Computed values

Ba₂₄Bi₁₅O₆₀(AsO₄) in R3m / hybrid DFT (HSE06) / calculated band gap 3.00 eV
Ca₈ZrTi₁₅O₄₀ in Cm / r2SCANh / calculated band gap 4.39 eV
chalcopyrite copper aluminium diselenide in I4̄2d / an optimally tuned hybrid with spin-orbit coupling / calculated band gap 2.61 eV; vs measured: band gap = 2.67 eV (295 K)
Zn₃BeSe₄ in P4̄3m / hybrid DFT (HSE06) / calculated band gap 3.05 eV
La2TaN3 in Immm / DFT (r2SCAN) / calculated band gap 0.00 eV
Bi₆O₈S in R3̄ / HSEsol / calculated band gap 2.86 eV
La₂RuZn in P2₁/m / DFT (r2SCAN) / calculated band gap 0.00 eV
DyCuW₂O₈ in P2/c / hybrid DFT (HSE06) (remark: 4f levels left out) / calculated band gap 2.07 eV
orthorhombic CsCaI3 in Pnma / hybrid DFT (HSE06) / calculated band gap 5.12 eV
Ag₁₆MgBe₇Si₈Te₃₂ in I4̄ / HSEsol / calculated band gap 1.70 eV
CsK₂Sc(PO₄)₂ in P3̄m1 / hybrid DFT (HSE06) / calculated band gap 6.15 eV
alpha-germanium monoselenide in Pnma / DD-r2SCANH with spin-orbit coupling / calculated band gap 1.37 eV; vs measured: band gap = 1.08 eV (indirect)
Mn₄Co₅Ga in C2/m / DFT (r2SCAN) / calculated band gap 0.00 eV
Pd2Sb in Cmc21 / DFT (LDA) / calculated band gap 0.00 eV
rock-salt LaSe in Fm-3m / DFT (PBEsol) / calculated band gap 0.00 eV; vs measured: band gap = 0 eV (NaCl type, a metal, no gap)
cuprous phosphate in P3̄m1 / DD-r2SCANH with spin-orbit coupling / calculated band gap 2.82 eV
Lu₁₅BiO₁₆Se₈ in Cm / r2SCANh / calculated band gap 3.10 eV
ludwigite-type Ni₂GaO₂(BO₃) / r2SCAN+U / calculated band gap 3.56 eV
spinel Y2CdSe4 in Fd-3m / hybrid DFT (HSE06) / calculated band gap 1.48 eV
yttrium metaborate in C2/c / hybrid DFT (HSE06) / calculated band gap 7.49 eV
B₂CS in I4̄2d / DFT (r2SCAN) / calculated band gap 1.63 eV
Pb₂VO₂(SeO₃)₂Cl in P2₁ / G0W0 with spin-orbit coupling / calculated band gap 3.27 eV; vs measured: Pb2VO2(SeO3)2Cl (monoclinic): band gap = 2.41 eV
platinum digermanide in Cmce / DFT (r2SCAN) / calculated band gap 0.00 eV; vs measured: PtGe2 (Pnnm): band gap = 0 eV (metallic, no gap)
Cd2Zn2TeSe3 in C2 / r2SCAN+rVV10 / calculated band gap 1.27 eV